Simulation summary

## trigonal Cd7MgSSe7 (space group P3m1), -0.5% biaxial strain in the (0001) plane
DFT-PBEsol results
remark: without LO-TO splitting
top zone-centre optical mode: 301 cm^-1

## rhombohedral CaINSr (space group R-3m)
DFT (LDA) results
remark: without LO-TO splitting
top zone-centre optical mode: 462 cm^-1

## orthorhombic CrTi2 (space group Cmcm), -1.2% uniaxial strain along [010]
DFT-r2SCAN results
remark: without LO-TO splitting
top zone-centre optical mode: 285 cm^-1

## α-GaN, +2% biaxial strain in the (10-10) plane, other dimensions held
DFT-PBEsol results
remark: without LO-TO splitting
top zone-centre optical mode: 641 cm^-1
expt.: unstrained GaN (P63mc): highest zone-centre phonon 692 cm⁻¹ (300 K, inelastic x-ray scattering)

## orthorhombic AuSb2Sn (space group Cmmm), at 1 GPa
DFT-PBEsol results
remark: without LO-TO splitting
top zone-centre optical mode: 144 cm^-1

## rhombohedral InMg2NbO6 (space group R3)
DFT-PBEsol results
remark: without LO-TO splitting
top zone-centre optical mode: 737 cm^-1

## monoclinic Cu2GaInSe2Te2 (space group C2), -1.5% biaxial strain in the (001) plane
DFT-PBEsol results
remark: without LO-TO splitting
top zone-centre optical mode: 222 cm^-1

## rhombohedral Al3CoTi2 (space group R-3m)
DFT-r2SCAN results
remark: without LO-TO splitting
top zone-centre optical mode: 550 cm^-1

## LaMoNAs (space group P4/nmm)
PET-OMat-S (machine-learned potential) results
remark: without LO-TO splitting
top zone-centre optical mode: 582 cm^-1

## rhombohedral AlZn3 (space group R-3m), +3% biaxial strain in the (0001) plane, other dimensions held
DFT-PBEsol results
remark: without LO-TO splitting
top zone-centre optical mode: 246 cm^-1

## monoclinic Ag2F6GaIn (space group C2/m)
PET-MAD-S 1.6 (machine-learned potential) results
remark: without LO-TO splitting
top zone-centre optical mode: 534 cm^-1

## RbLaSeTe (space group R3m)
DFT-r2SCAN results
remark: without LO-TO splitting
top zone-centre optical mode: 154 cm^-1